PBEsol run on WC-type MoP, under uniaxial strain of -0.5% in the [112̄0] direction finished: lowest optical phonon at the zone centre (negative if imaginary) = 412.1 cm⁻¹, electron-phonon coupling constant λ = 0.266, electrons' mean free path at 300 K = 11.30 nm
PBEsol run on bcc V, under uniaxial strain of +1% in the [001] direction finished: volume = 13.0 Å³ per atom [measured: unstrained V (Im-3m): volume = 13.78 Å³/atom (diffraction)]
PBEsol run on BeZnS₂ [P3m1] finished: mean electron effective mass = 0.46 electron masses
revTPSS run on 3C-SiC [F-43m] finished: hole mass (harmonic mean over directions) = 0.488 m_e [measured: hole mass = 0.45 m_e (3C)]
PBEsol run on Mo₃Ni [Pm3̄m] finished: lattice constant a = 3.830 Å, density = 10.25 g/cm³, mean distance to the nearest neighbour = 2.708 Å
r2SCAN run on TaVN [P3m1] finished: resistivity times mean free path, ρλ (mean over directions) = 9.701 10⁻¹⁶ Ω m², resistivity times mean free path, ρλ (in the basal plane) = 10.12 10⁻¹⁶ Ω m², resistivity times mean free path, ρλ (along c) = 8.963 10⁻¹⁶ Ω m², Poisson's ratio (Hill average) = 0.288, longitudinal speed of sound in a polycrystal = 6.248 km/s, transverse speed of sound in a polycrystal = 3.412 km/s
WC run on ScC₂ [P6/mmm], same cell size and shape as ScB₂ finished: theoretical band gap = 0.00 eV
PET-OMAD-S (machine-learned potential) run on BaPd2P2 [I4/mmm] finished: bulk modulus = 105 GPa
r2SCAN run on B2 HfRu [Pm3̄m] finished: volume = 16.9 Å³ per atom [measured: volume = 16.77 Å³/atom (diffraction)]
PBEsol run on Ag finished: volume = 16.6 Å³ per atom [measured: volume = 17.06 Å³/atom (diffraction)]
PBEsol run on NiB [Cmcm], -2.4% biaxial strain parallel to (100), zero out-of-plane strain finished: electron-phonon coupling constant λ = 0.182, electrons' mean free path at 300 K = 14.97 nm
revPBE run on fluorite-type AuIn₂ finished: formation energy = -0.20 eV per atom [measured: formation enthalpy = -18 kcal/mol (298.15 K)]
SevenNet-0 (machine-learned potential) run on Ir₂GeSi [Fm3̄m] finished: formation energy = -0.19 eV per atom
r2SCAN run on TaTiW2 [P4/mmm] finished: density of states within about 0.2 eV of the Fermi level = 1.186 states/eV per atom, mean Fermi velocity = 4.925 10⁵ m/s, shear modulus (Hill average) = 64.80 GPa, Young's modulus (Hill average) = 177.6 GPa, elastic constant C11 = 315.3 GPa, elastic constant C12 = 178.4 GPa
HSE06@PBE run on cubic BP, under uniaxial strain of +1.5% in the [111] direction finished: theoretical band gap = 1.93 eV [measured: unstrained BP (zincblende, F-43m): band gap = 2.1 eV (300 K)]
AM05 run on TiTa2Al [P4/mmm], on the lattice of TiW2Al finished: density of states within about 0.2 eV of the Fermi level = 0.965 states/eV per atom, mean Fermi velocity = 3.063 10⁵ m/s